We ran DFT (PBEsol) on orthorhombic CoIr₅ (space group Amm2, #38) (up-up-down-down magnetic structure) (remark: doubtful) and found that its magnetization M is 0.00 μB per atom.
We ran r2SCAN meta-GGA on monoclinic ordered Mg₀.₃₇₅Cd₀.₂₅Zn₀.₃₇₅O (space group Cm, #8) (P = 12 GPa) and found that its theoretical Eg (direct) is 1.035 eV.
When tetragonal BiZnCaSb (space group I4/mmm, #139) (under biaxial strain of -0.5% in the (100) plane) is calculated with HSE06 hybrid DFT, the V/N is 26.8 Å³ per atom.
In the lab, C10H2F4O2S (P-1) shows a volume of 11.88 Å³/atom (120 K, diffraction). We ran r²SCAN+D3(BJ) on triclinic C₁₀H₂F₄O₂S (space group P-1, #2) and found that its V/N is 11.6 Å³ per atom.
We ran HSE06+D3 on rhombohedral TiHf₂Se₆ (space group R-3, #148) and found that its theoretical Eg (direct) is 1.404 eV.
When monoclinic PdFeSe₄ (space group P2₁/c, #14) is calculated with DFT (PBEsol), the E_f is -0.36 eV atom⁻¹.
As measured, SnO2 (tetragonal, P42/mnm) has a refractive index of 1.997 (293 K). When orthorhombic SnO₂ (space group Ama2, #40) is calculated with mBJ, the energy at which optical absorption first reaches 10 per micrometre is 4.829 eV, the reflectivity R(λ = 589 nm) is 4.192 %, the n at 589 nm is 1.515, the extinction coefficient at 589 nm is 0.000, the n at 193 nm is 1.349 and the extinction coefficient at 193 nm is 0.525.
We ran r2SCAN meta-GGA on CaNa2Se2 (space group P-3m1) (on the lattice of CaAg2Se2) (remark: doubtful) and found that its hole effective mass (harmonic mean over directions) is 0.722 mₑ.